Calculated properties

## MnBi in P63/mmc, at 3 GPa
DFT-LDA results
mean atomic volume: 19.6 Å3/atom
lab value: MnBi (P63/mmc) at ambient pressure: volume = 24.50 Å³/atom (diffraction)

## antiperovskite Sr3SnO in Pm-3m, #221, uniaxial [110] strain of -3%
DFT (PBE) results
mean atomic volume: 27.3 Å3/atom

## Au7Ag in Pmmm, #47, uniaxial [001] strain of +0.75%
DFT (PBE) results
mean atomic volume: 17.9 Å3/atom

## Hf2ZrCN2 in C2, #5
SevenNet-0 (machine-learned potential) results
mean atomic volume: 12.2 Å3/atom

## GdFeB4 in Pbam, #55
PBE+U results
mean atomic volume: 9.7 Å3/atom

## Co3Cu3Sn2 in R-3m, #166
DFT (PBE) results
mean atomic volume: 13.8 Å3/atom

## W2Nb2Se7Te in Pm
r²SCAN+D3(BJ) results
mean atomic volume: 21.9 Å3/atom

## 6H-silicon carbide in P63mc, #186, (0001) plane strained biaxially by +1%
Tersoff (force field) results
mean atomic volume: 10.0 Å3/atom
lab value: unstrained SiC (6-layer polytype, P63mc): volume = 10.36 Å³/atom (diffraction)

## Rb3CsCl3I in Pm-3m, #221, uniaxial [110] strain of -1%
DFT (PBE) results
mean atomic volume: 43.5 Å3/atom

## C15 HfZn2 in Fd-3m, #227
SevenNet-l3i5 (machine-learned potential) results
mean atomic volume: 16.6 Å3/atom
lab value: volume = 16.34 Å³/atom (diffraction)

## YH3O3 in P63, #173
SevenNet-0 (machine-learned potential) results
remark: doubtful
mean atomic volume: 8.9 Å3/atom
lab value: YH3O3 (P63/m): volume = 8.59 Å³/atom (diffraction)

## ReAl6 in Cmcm, #63, uniaxial [100] strain of +1.6%
PET-OMAD-S (machine-learned potential) results
mean atomic volume: 16.2 Å3/atom

## MnZnSe2 in P3m1, #156
BLYP results
mean atomic volume: 26.2 Å3/atom

## In5N2P3 in Imm2, #44
vdW-DF-cx results
mean atomic volume: 21.6 Å3/atom

## ordered InSe0.875S0.125 in P3m1, #156
DFT-LDA results
mean atomic volume: 27.8 Å3/atom

## rock-salt zirconium monoxide in Fm-3m, #225
revPBE results
mean atomic volume: 12.3 Å3/atom
lab value: volume = 12.33 Å³/atom (diffraction)

## Ag2CuSn in Pm, #6, uniaxial [010] strain of +2.4%
DFT (PBE) results
mean atomic volume: 18.0 Å3/atom

## GeBi3SbTe7 in P3m1, #156
optB88-vdW results
mean atomic volume: 33.8 Å3/atom

## Pt3Ag in Cmmm, #65
EAM (force field) results
mean atomic volume: 15.0 Å3/atom
lab value: Pt3Ag (Pm-3m): volume = 14.83 Å³/atom (diffraction)

## InAlPSb in P3m1, #156
PBE+D3(BJ) results
mean atomic volume: 27.4 Å3/atom

## niobium phosphide in I41md, #109
PET-MAD-S 1.6 (machine-learned potential) results
mean atomic volume: 16.0 Å3/atom

## Cr3Si-type triniobium aluminide
DFT (PBEsol) results
mean atomic volume: 17.0 Å3/atom

## Ba2ScTaO6 in P4/mmm, #123, uniaxial [100] strain of +1.5%
DFT (PBEsol) results
mean atomic volume: 13.9 Å3/atom

## ordered Ta0.5Nb0.5Co2 in P-6m2, #187, (0001) plane strained biaxially by -2.4%
DFT (PBEsol) results
mean atomic volume: 11.9 Å3/atom